First-principles data

Crystal; Space group; System; Functional; Remark; Result; experiment
hexagonal VSe2; P63/mmc; on the lattice of VS2; r2SCAN+D3(BJ)+SOC; -; "N(E) within ~0.2 eV of EF 0.188 states/eV per atom; largest single-site spin moment (m_max) 0.958 μB; maximum absolute local orbital moment 0.004 μB"; -
orthorhombic Hg3CdRh2; Cmmm; -3% uniaxial strain along [010]; r2SCAN; -; softest optical mode frequency at q = 0 (negative if unstable) 63.35 cm-1; -
cubic SnBaNaK; F-43m; -; PET-MAD-S 1.6 (machine-learned potential); -; mean atomic volume 35.4 Å³ per atom; -
Mg2Sc2Cu3Zn; P-4m2; -; rev-vdW-DF2; -; mean atomic volume 16.4 Å³ per atom; -
rhombohedral InAuPtCa; R3m; -; r2SCAN+SOC; -; mean atomic volume 22.1 Å³ per atom; -
trigonal TiSn2S2Se4; P-3m1; -; rVV10; -; formation energy -0.61 eV/atom; -
CuHf2P3; P-4m2; -; r2SCAN; without LO-TO splitting; top zone-centre optical mode 324 cm-1; -
triclinic Al2CdZnBr8; P1; -; HSE06+D3(BJ); -; computed energy gap 3.72 eV; -
monoclinic TiZrMg2O6; C2/m; -; r2SCAN+D3(BJ)-ATM; -; computed energy gap 2.71 eV; -
tetragonal Sn3Ge2C; I-4m2; +2% uniaxial strain along [001]; r2SCAN; -; softest optical mode frequency at q = 0 (negative if unstable) 52.54 cm-1; -
orthorhombic FeNi6Sb; Cmmm; -; PET-OMat-S (machine-learned potential); -; bulk elastic modulus 173 GPa; -
tetragonal AgLi2AsS4; I-42m; +1.5% biaxial strain in the (100) plane; PBEsol; without LO-TO splitting; top zone-centre optical mode 394 cm-1; -
tetragonal HgMgSe2; I-42d; -2% uniaxial strain along [001]; r2SCAN; without LO-TO splitting; top zone-centre optical mode 285 cm-1; -
tetragonal AgCoTi4; P4/mmm; -; r2SCAN; -; softest optical mode frequency at q = 0 (negative if unstable) 95.15 cm-1; -
orthorhombic Al3RhRu2; Cmmm; on the lattice of Ru2NiAl3; r2SCAN; -; "mean distance to the closest neighbouring atom 2.545 angstrom; mean distance between the rhodium site and the 14 closest atoms 2.723 angstrom"; -
tetragonal Cu4ScLuO8; I-4; -; vdW-DF2; doubtful: it includes the strain energy of another functional's geometry; formation energy -1.78 eV/atom; -
B1 InN; -; -1.6% biaxial strain in the (110) plane; SOGGA; without LO-TO splitting; top zone-centre optical mode 343 cm-1; InN (F-43m): highest zone-centre phonon 457 cm⁻¹ (film, Raman scattering)
WMo3S8; P-6m2; +3.38% shear strain between [1-100] and [0001]; GFN1-xTB (tight binding); doubtful: it relaxed to a cell whose proportions differ from the given one's by over 8%; computed minimum direct energy gap 0.893 eV; -
rhombohedral Al2AsSb; R-3m; -; PET-OMAD-S (machine-learned potential); -; softest optical mode frequency at q = 0 (negative if unstable) 87.35 cm-1; -
tetragonal TiYSb; P4/nmm; -; PBEsol; -; electrical resistivity at 300 K 43.5 uOhm cm; -
cubic Rb4ClBr3; Pm-3m; -2.4% uniaxial strain along [110]; BEEF-vdW; without LO-TO splitting; top zone-centre optical mode 98 cm-1; -
Ba2ZnCu; P4/mmm; -; r2SCAN; -; "phonon-limited basal-plane resistivity at 300 K 62.02 uOhm cm; phonon-limited resistivity along the c axis at 300 K 58.76 uOhm cm; λep 1.149; electron mean free path λ (300 K) 2.176 nm"; -
cubic HgCd3Se4; P-43m; -; GAM; -; softest optical mode frequency at q = 0 (negative if unstable) 30.62 cm-1; -
rhombohedral In2LaNaCl6; R3; -; HSE06; -; elastic-constant Debye temperature TD 135.8 K; -
CdHgZn2S4; Cm; at 6 GPa; r2SCAN; without LO-TO splitting; top zone-centre optical mode 353 cm-1; -
delafossite AgInO2; R-3m; -; PET-OMAD-S (machine-learned potential); -; "GH 30.31 GPa; Young's modulus E in the Hill approximation 83.88 GPa; Poisson's ratio (Hill) 0.384"; -
rhombohedral Sn2PbSrO6; R3; -1.6% uniaxial strain along [0001]; HSE06+BSE; -; "binding energy of the lowest zero-momentum exciton 0.469 eV; lowest bright exciton energy 3.342 eV; RI at 589 nm (incl. excitons) 2.246"; -
As2OSeS; P1; -2.4% biaxial strain in the (010) plane; rVV10; without LO-TO splitting; top zone-centre optical mode 659 cm-1; -
tetragonal Al4Ru2Ti3Sc3; I4/mmm; -; r2SCAN; -; mean atomic volume 16.7 Å³ per atom; -
rhombohedral Al2Ga3N3P2; R3m; -; PET-OMAD-S (machine-learned potential); -; softest optical mode frequency at q = 0 (negative if unstable) 60.94 cm-1; -
VAg4; C2/m; -; PET-OMat-S (machine-learned potential); -; formation energy 0.24 eV/atom; -
monoclinic Al2La2Se3S; Pm; -; vdW-DF-C09; -; direction-averaged hole mass mh (harmonic mean) 0.509 m_e; -